Task: estimate the r2SCAN meta-GGA result for the (10-10) surface of Mg3PtAl3Ge2 (space group P-62m) (5.8 Å film).
Answer: average distance from each atom to its closest neighbor 2.607 Å, vertical distance between the film's topmost and bottommost nuclei 4.346 Å and shortest nearest-neighbor distance 2.527 Å

Q: What does HSE06 hybrid DFT give for a neutral vacant Na site (site 2 of 2) in Na2LaBiTe4 (space group No. 10) (relative to the pure elements, supercell of 32 atoms) (remark: doubtful: it includes the strain energy of another functional's geometry)?
A: The formation energy is 3.17 eV.

Task: estimate the DFT (PBEsol) result for Br incorporated on the Se sublattice in rock-salt tin selenide (space group No. 225) (1 of 16 replaced).
Answer: unit-cell edge length a 5.966 Å, average nearest-neighbor distance at the 6-coordinate dopant site 3.100 Å and per-atom volume change ΔV/V0 1.057 %

Task: estimate the r2SCAN meta-GGA result for LiH2AsOF6 (space group No. 74).
Answer: calculated maximum bandgap in the neighbourhood of the Fermi energy 5.684 eV and calculated energy separation between the highest filled and lowest empty states 5.684 eV

Task: estimate the r2SCAN meta-GGA result for Sc incorporated on the Fe sublattice in iron disilicide (FeSi2) (space group No. 123) (1 of 8 replaced) (remark: doubtful).
Answer: unit-cell edge length a 2.755 Å, unit-cell edge length c 5.181 Å, average nearest-neighbor distance at the 8-coordinate dopant site 2.587 Å and per-atom volume change ΔV/V0 7.183 %

Q: What does HSE06 hybrid DFT give for Nb substituting for W in a sheet of WMoTe4 (1 in 6)?
A: The calculated maximum bandgap in the neighbourhood of the Fermi energy is 1.272 eV and the calculated energy separation between the highest filled and lowest empty states is 0.000 eV.

Task: estimate the vdW-DF3-opt2 result for Y5NiTe4 (space group I4/m).
Answer: electronic density of states near the Fermi level (within about 0.4 eV) 0.683 states/eV per atom

Task: estimate the HISS result for the (1 0 0) facet of IrZn8 (space group No. 139) (film thickness 16.3 Å).
Answer: work function Φ 3.99 eV

Q: What does r2SCAN meta-GGA give for Zn substituting for Au in BaAu2Sn (space group R-3m) (1 in 16)?
A: The substitutional energy is 0.48 eV.

Task: estimate the r2SCAN+D3(BJ)-ATM result for the (11-20) facet of Zr2VC (space group No. 194) (film thickness 4.8 Å) (remark: doubtful).
Answer: electronic density of states near the Fermi level (within about 0.2 eV) 0.573 states/eV per atom, spin polarization ratio near the Fermi energy 51.45 % and largest local spin magnetic moment μ_spin 2.346 μB

Task: estimate the HSE06 hybrid DFT result for wurtz-stannite Cu2HgSiS4.
Answer: unit-cell edge length a 7.629 Å, cell parameter along the b axis 6.517 Å and unit-cell edge length c 6.290 Å
When it is measured, a = 7.592, b = 6.484, c = 6.269 Å (cell quoted from ICSD entry 627928, on the paper's own axes).

Task: estimate the r2SCAN meta-GGA result for OsClBr3 (space group Cc).
Answer: largest local spin magnetic moment μ_spin 1.179 μB

Task: estimate the vdW-DF2 result for a neutral vacant B site in AgBGeO4 (space group No. 82) (28-atom host supercell) (remark: doubtful: the moment doesn't fit the electron count, so bands are partly filled on this k-mesh).
Answer: calculated maximum bandgap in the neighbourhood of the Fermi energy 1.330 eV and calculated energy separation between the highest filled and lowest empty states 0.000 eV

Task: estimate the DFT (PBEsol) result for the (1 1 0) facet of Ag5Cu (space group No. 123) (film thickness 6.0 Å).
Answer: work function Φ 4.50 eV

Q: What does HSE06 hybrid DFT give for Ge incorporated on the Cu sublattice (site 1 of 2) in gamma′-Cu3Al (1 of 24 replaced)?
A: The electronic density of states near the Fermi level (within about 0.4 eV) is 0.236 states/eV per atom.

Task: estimate the r2SCAN meta-GGA result for a neutral vacant Te site (site 5 of 5) in ordered ZnSe0.375Te0.625 (space group No. 8) (relative to the pure elements, supercell of 32 atoms) (remark: doubtful: it includes the strain energy of another functional's geometry).
Answer: formation energy 3.37 eV

Q: What does HSE06 hybrid DFT give for the (11-20) facet of TiNb3C3 (space group No. 160) (film thickness 4.6 Å)?
A: The calculated energy band gap is 0.00 eV.

Task: estimate the BEEF-vdW result for NaLaNiWO6 (space group No. 11).
Answer: largest local spin magnetic moment μ_spin 1.566 μB

Q: What does HSE06 hybrid DFT give for InGa2As3 (space group No. 5)?
A: The shortest nearest-neighbor distance is 2.456 Å.

Q: What does r2SCAN meta-GGA give for Ti3Fe2Ru4Si3 (space group No. 44)?
A: The average distance from Ru to its 8 nearest neighbors is 2.549 Å.

Task: estimate the r2SCAN meta-GGA result for a neutral N interstitial in Sr2Au3CuGa4 (space group C222) (30-atom cell).
Answer: largest atomic shift in the host crystal 0.396 Å

Task: estimate the SG4 result for Pb substituting for Pt in Ca2PtNiN (space group P4/mmm) (1 in 6).
Answer: electronic density of states near the Fermi level (within about 0.4 eV) 0.481 states/eV per atom

Q: What does DFT-LDA give for the (0001) facet of Ca4Pt2Pd (space group No. 166) (film thickness 7.9 Å)?
A: The work function Φ is 2.68 eV.

Q: What does PET-OMat-S (machine-learned potential) give for the (110) surface of Sr3MgIn2 (space group P4/mmm) (11.5 Å film)?
A: The surface energy is 0.39 J/m2.